According to CHGNet 0.3.0+D3(BJ) (machine-learned potential), C₂H₄N₄ in P2₁/c has an average volume per atom of 10.1 Å^3/atom. Measurements on C2H4N4 (P21/c) find a volume of 10.72 Å³/atom (200 K, diffraction).
At the r2SCAN level, Hg₂Sn₂SeTe₃ in C2/m shows an average volume per atom of 29.1 Å^3/atom.
At the r²SCAN+rVV10 level, L10 FeAu shows an average volume per atom of 14.8 Å^3/atom.
At the PBEsol level, zirconium titanium niobium nitride (Zr₄TiNbN₆) in Amm2 shows an average volume per atom of 11.2 Å^3/atom.
At the r2SCAN level, intermetallic Pd₂₀AgAu₃ in I4/mmm (+2.4% axial strain in the [110] direction) shows an average volume per atom of 15.4 Å^3/atom.
At the r2SCAN level, yttrium nickel germanide (Y₂NiGe₃) in P6/mmm (-1.5% biaxial strain parallel to (11-20)) shows an average volume per atom of 19.2 Å^3/atom.
According to PBEsol+SOC, Au in Cmcm has an average volume per atom of 16.9 Å^3/atom. Measurements on Au (Fm-3m) find a volume of 16.96 Å³/atom (diffraction).
At the r2SCAN level, barium aluminum hafnium oxide (BaAl₂HfO₆) in R-3 shows an average volume per atom of 14.3 Å^3/atom.
According to PBEsol, MgCu₂SiS₄ in I-42m has an average volume per atom of 18.3 Å^3/atom. In the lab, MgCu2SiS4 (Pmn21) shows a volume of 18.83 Å³/atom (293 K, diffraction).
According to CHGNet 0.3.0 (machine-learned potential), Cu₂CrGeSe₄ in I-42m (-1.5% biaxial strain parallel to (001)) has an average volume per atom of 22.6 Å^3/atom.
According to r2SCAN, HgZn₄S₂Te₃ in R3m has an average volume per atom of 26.1 Å^3/atom.
At the MACE-MPA-0 (machine-learned potential) level, dimanganese boride in Fddd (+1.5% biaxial strain parallel to (100)) shows an average volume per atom of 9.1 Å^3/atom. In the lab, unstrained Mn2B (I4/mcm) shows a volume of 9.29 Å³/atom (diffraction).
At the PET-OMat-S (machine-learned potential) level, intermetallic HfIr in P4/mmm shows an average volume per atom of 17.5 Å^3/atom.
According to WC, Ti6TaAl5 in Cmmm has an average volume per atom of 16.2 Å^3/atom.
At the PBEsol level, intermetallic TaCo in Pm-3m (-3% biaxial strain parallel to (001)) (remark: not the ground state) shows an average volume per atom of 14.0 Å^3/atom.
At the r²SCAN+D3(BJ) level, MoB in I41/amd shows an average volume per atom of 10.2 Å^3/atom. When MoB (I41/amd) is measured, the volume is 10.23 Å³/atom (diffraction).
At the LDA level, barium copper sulfide fluoride in P4/nmm shows an average volume per atom of 17.7 Å^3/atom.
At the r2SCAN level, hafnium niobium phosphide (HfNb₂P) in Cmcm (pressurized to 15 GPa) shows an average volume per atom of 16.2 Å^3/atom.
According to PBEsol, intermetallic SrMg₂Li₆ in Immm has an average volume per atom of 24.9 Å^3/atom.
At the PBEsol level, rubidium zinc arsenide (RbZnAs) in P6₃/mmc shows an average volume per atom of 27.8 Å^3/atom.
At the r2SCAN level, Mg₂Zn₃S₄Se in I-4m2 shows an average volume per atom of 21.3 Å^3/atom.
At the r2SCAN level, AuSi₄Sb₂ in C2/m shows an average volume per atom of 21.7 Å^3/atom.
According to PBEsol, strontium europium aluminum germanide (SrEu₂Al₆Ge₆) in P-31m has an average volume per atom of 21.8 Å^3/atom.
According to PBEsol, intermetallic SrAu₄Sn in F-43m has an average volume per atom of 20.8 Å^3/atom.
According to PET-OMAD-S+D3(BJ) (machine-learned potential), orthorhombic vanadia in Pmmn has an average volume per atom of 12.1 Å^3/atom. Experiment gives it a volume of 12.80 Å³/atom (292 K, diffraction).
According to r2SCAN, Cr₄CP₃ in C2 (pressurized to 12 GPa) has an average volume per atom of 10.3 Å^3/atom.
According to rMS-RPBEl, Nb5Pd2 in I4/mmm has an average volume per atom of 17.0 Å^3/atom.
At the PET-OMAD-S (machine-learned potential) level, strontium bismuth oxide (SrBi₂O₆) in P-31m (pressurized to 7.5 GPa) shows an average volume per atom of 14.6 Å^3/atom. Experimentally, SrBi2O6 (P-31m) at ambient pressure has a volume of 15.77 Å³/atom (diffraction).
According to PBEsol, CV2 in P-3m1 has an average volume per atom of 10.6 Å^3/atom. Measurements on CV2 (Pbcn) find a volume of 10.99 Å³/atom (diffraction).
According to PET-OMat-S (machine-learned potential), Co5Ga6 in Immm has an average volume per atom of 12.8 Å^3/atom.
According to MACE-MPA-0 (machine-learned potential), BaPbHf2O6 in Pmm2 has an average volume per atom of 14.8 Å^3/atom.
According to rev-vdW-DF2, InAl3S4 in P63mc has an average volume per atom of 22.8 Å^3/atom.